Simulation summary

Compound & Symmetry & System & experiment & Method & Remark & Result \\
\hline
CaCdZnO₃ & P3m1 & -1.5% biaxial strain parallel to (0001) & - & GGA-PBEsol & - & energy relative to the unstrained cell 2.786 meV/atom; mean in-plane stress, positive in tension -1.833 GPa \\
Hf₂CoNi₃Si₄ & C222 & -1.5% biaxial strain parallel to (100) & - & GGA-PBE & - & density of states within about 0.2 eV of the Fermi level 0.532 states/eV per atom; spin polarisation near the Fermi level -1.36 %; largest spin moment on one atom 0.542 μB; energy relative to the unstrained cell 6.573 meV/atom; mean in-plane stress, positive in tension -5.022 GPa \\
CoNiSi4 & P4/mmm & -3% biaxial strain in the (001) plane & - & GGA-PBE & - & density of states within about 0.2 eV of the Fermi level 0.181 states/eV per atom \\
In2AlN3 & Immm & - & - & optB88-vdW & - & mean electron mass 0.14 m_e \\
CsRbSnI6 & P4/nmm & - & - & MACE-MPA-0 (machine-learned potential) & - & highest zone-centre vibration of the computed cell 148.4 cm⁻¹ \\
Al₄PSbAs₂ & I4̄ & - & - & GGA-PBEsol & - & lowest optical phonon at the zone centre (negative if imaginary) 87.43 cm⁻¹ \\
Li2AgIn & F-43m & - & volume = 17.74 Å³/atom (diffraction) & SCAN & - & volume 17.1 Å³/atom \\
B2 CsCl & - & pressurized to 0.5 GPa & CsCl (Pm-3m): highest zone-centre phonon = 101 cm⁻¹ (film, far-infrared transmission) & GGA-PBEsol & without LO-TO splitting & top optical phonon 101 cm-1 \\
Co₂Pd₂SiGe & P3m1 & under uniaxial strain of -2.25% in the [0001] direction, other dimensions fixed & - & GGA-PBEsol & - & mean distance to the nearest neighbour 2.383 Å; shortest distance from Si to its first shell of neighbours 2.316 Å; longest distance from Si to its first shell of neighbours 2.316 Å \\
AlPb₂TaO₆ & Pmm2 & - & - & GGA-PBE & without LO-TO splitting & top optical phonon 702 cm-1 \\
2H-CuAlO₂ & - & - & - & r²SCAN & - & elastic constant C33 599.3 GPa; elastic constant C44 41.76 GPa; Poisson's ratio (Hill average) 0.297; longitudinal speed of sound in a polycrystal 7.720 km/s; transverse speed of sound in a polycrystal 4.148 km/s; elastic Debye temperature 642.2 K \\
Si2CGe & Pm & - & - & rev-vdW-DF2 & - & energy of formation 0.74 eV/atom \\